Simulation summary

crystal & symmetry & system & method & remark & calculated band gap [eV] & lab value \\
\hline
LaYSiSe & R3m, no. 160 & - & HISS & - & 0.0 & - \\
Rh$_3$Sn & I4/mmm, no. 139 & (100) plane strained biaxially by -2% & DFT (r2SCAN) & - & 0.0 & - \\
chalcostibite copper antimony disulphide & - & - & BEEF-vdW & - & 0.8 & band gap 1.5 eV (approximate) \\
ordered Cs$_{0.5}$Na$_{0.5}$ZnP & P$\bar{3}$m1, no. 164 & - & DFT (r2SCAN) & - & 0.9 & - \\
IBr3 & P-1 & - & SCAN+rVV10 & - & 1.2 & - \\
Ta3NbAs4O4 & P1 & - & hybrid DFT (HSE06) & - & 0.0 & - \\
Ti2TaSn & Ama2 & - & DFT (r2SCAN) & - & 0.0 & - \\
TiAuIn & P6$_3$/mmc, no. 194 & - & hybrid DFT (HSE06) & - & 0.0 & - \\
HgSb$_2$S$_4$ & C2/m, no. 12 & - & hybrid DFT (HSE06) & - & 2.1 & - \\
pyrochlore Lu$_2$V$_2$O$_7$ & - & at 9 GPa & hybrid DFT (HSE06) & doubtful & 2.0 & - \\
Sr$_3$Ca$_3$GeO$_8$ & C2/m, no. 12 & - & hybrid DFT (HSE06) & - & 3.5 & - \\
CrPt4Pd & Pmmm & - & r²SCAN+rVV10 & - & 0.0 & - \\
KAg$_3$TiSe$_4$ & P$\bar{4}$3m, no. 215 & - & evGW@r²SCAN & - & 2.4 & - \\
HgSnSe & Cmme & at 1.5 GPa & AM05 & - & 0.0 & - \\
BiBr3 & C2/m & +1% biaxial strain in the (001) plane & r²SCAN+rVV10 & - & 3.0 & - \\
NbRu$_4$Mo & P$\bar{6}$m2, no. 187 & - & LDA+SOC & - & 0.0 & - \\
Hf5C & R-3m & - & HISS & - & 0.0 & - \\
TiAuGa & F$\bar{4}$3m, no. 216 & -3.6% biaxial (001) strain at constant perpendicular cell length & DFT (PBEsol) & - & 0.7 & - \\
MgCdHgSe3 & Cm & - & DFT (PBEsol) & - & 0.6 & - \\
RbAuO2 & Cmcm & - & hybrid DFT (HSE06) & - & 3.4 & - \\
RuSi4P4 & P1 & - & rev-vdW-DF2 & - & 1.4 & optical gap 1.9 eV (at an unstated temperature, by diffuse reflectance) \\
Hf$_2$TaSe$_4$Te$_2$ & C2/m, no. 12 & - & DFT-LDA & - & 0.0 & - \\
rutile SnO2 & P42/mnm & - & DD-r²SCANH & - & 4.0 & band gap 3.47 eV (298 K) \\
TaMoIr$_2$ & I$\bar{4}$m2, no. 119 & lattice fixed to that of TaFeIr$_2$ & WC & - & 0.0 & - \\
zinc tin trioxide & R$\bar{3}$, no. 148 & lattice fixed to that of ZnTiO$_3$ & vdW-DF-cx & - & 2.1 & unstrained ZnSnO3 (R-3): band gap 3.7 eV (powder, optical absorption) \\
CsRbK2OI2 & I4mm & - & DD-RSH-CAM & - & 4.3 & - \\
PtMnSe4 & P2/m & - & PBEsol+DMFT & not the ground state & 0.0 & - \\
SrCuAsF & P4/nmm, no. 129 & applied [100]–[001] shear of +1.12% & hybrid DFT (HSE06) & - & 0.0 & - \\
ordered In$_{0.5}$Al$_{0.5}$P$_{0.5}$As$_{0.5}$ & Pmm2, no. 25 & -1.5% uniaxial strain parallel to [001] & M05 & - & 2.5 & - \\
Zn2Si2P3Sb & C2 & - & r²SCAN0 & - & 2.4 & - \\
IrAgCuAl & F$\bar{4}$3m, no. 216 & lattice fixed to that of IrPdCuAl & SOGGA11 & - & 0.0 & - \\
Zr$_2$Al & I4/mcm, no. 140 & +4.5% uniaxial strain parallel to [100] & DFT (r2SCAN) & - & 0.0 & unstrained Zr2Al (phase not stated): band gap 0 eV (metallic, no gap) \\